Calculated properties

| Formula | Space group | expt. | Theory | Computed band-gap energy [eV] |
|---|---|---|---|---|
| Cs2SnGe3O9 | P63/m | - | r2SCAN+rVV10 | 3.6 |
| orthorhombic BaAlH₅ | Pna2₁ | - | G0W0 with spin-orbit coupling | 4.7 |
| tetragonal Ni₂BH | I4/mcm | - | r2SCAN | 0.0 |
| orthorhombic bismuth sulfide chloride (BiSCl) | Pnma | band gap = 1.89 eV (experimental value quoted from Springer Materials) | HSE06 | 2.2 |
| monoclinic YOBr₃ | P2₁ | - | HSE06 | 2.9 |
| hexagonal CaRh₆Si₄ | P6̄m2 | - | r2SCAN | 0.0 |
| monoclinic CsLiHf₂S₅ | Cm | - | HSE06 | 2.7 |
| rhombohedral ZrTaC₂ | R3̄m | - | r2SCAN | 0.0 |
| orthorhombic CsP₂ | Cmcm | - | r2SCAN+rVV10 | 0.0 |
| tetragonal BeCN₂ | I4̄m2 | - | HSE06 | 4.9 |
| orthorhombic BaIn₂Br₄ | Pmmn | - | HSE06 | 2.1 |
| orthorhombic NaGe₂N₃ | Cmc2₁ | - | HSE06 | 4.0 |